In the lab, unstrained Tc (P63/mmc) shows a volume of 14.30 Å³/atom (diffraction). PBE predicts that hexagonal close-packed technetium (+2.4% strain applied along the [1$\bar{1}$00] axis) has a volume of 14.7 Å³ per atom. In experiments on unstrained Gd2O3 (Ia-3), the volume is 15.80 Å³/atom (293 K, diffraction). r²SCAN predicts that hexagonal Gd2O3 (P-3m1) (-3% uniaxial strain along [1-100]) has a volume of 14.2 Å³ per atom.